Computed values

- CsPd₂Bi₂ (#12): a learned potential, harmonic, on a structure that the potential relaxed and DFT didn't lowest optical phonon at Γ (negative if imaginary) by a learned potential 28 cm⁻¹, highest phonon at Γ without the LO shift by a learned potential 181 cm⁻¹, lowest phonon among the waves that double the cell (negative if imaginary) by a learned potential 15 cm⁻¹, top of the phonon spectrum by a learned potential 181 cm⁻¹
- Ba₄SrO₅ (#139): a learned potential, harmonic, on a structure that the potential relaxed and DFT didn't lowest optical phonon at Γ (negative if imaginary) by a learned potential 52 cm⁻¹, highest phonon at Γ without the LO shift by a learned potential 432 cm⁻¹, lowest phonon among the waves that double the cell (negative if imaginary) by a learned potential 29 cm⁻¹, most imaginary phonon (negative, or 0 if there is none) by a learned potential 0 cm⁻¹, top of the phonon spectrum by a learned potential 486 cm⁻¹, mean phonon frequency by a learned potential 179 cm⁻¹
- calcium carbonate (#4): PET-MAD, harmonic (on a structure that the potential relaxed and DFT didn't) lowest optical phonon at Γ (negative if imaginary) by a learned potential 61 cm⁻¹, highest phonon at Γ without the LO shift by a learned potential 1471 cm⁻¹, lowest phonon among the waves that double the cell (negative if imaginary) by a learned potential -56 cm⁻¹, most imaginary phonon (negative, or 0 if there is none) by a learned potential -56 cm⁻¹, top of the phonon spectrum by a learned potential 1520 cm⁻¹ [measured: CaCO3 (Pnma): highest zone-centre phonon 1575 cm⁻¹ (298 K, Raman spectroscopy)]
- LiAlSiO₄ (#82): a learned potential, harmonic, on a structure that the potential relaxed and DFT didn't lowest optical phonon at Γ (negative if imaginary) by a learned potential 249 cm⁻¹, highest phonon at Γ without the LO shift by a learned potential 950 cm⁻¹, lowest phonon among the waves that double the cell (negative if imaginary) by a learned potential 87 cm⁻¹, most imaginary phonon (negative, or 0 if there is none) by a learned potential 0 cm⁻¹, top of the phonon spectrum by a learned potential 1105 cm⁻¹, mean phonon frequency by a learned potential 512 cm⁻¹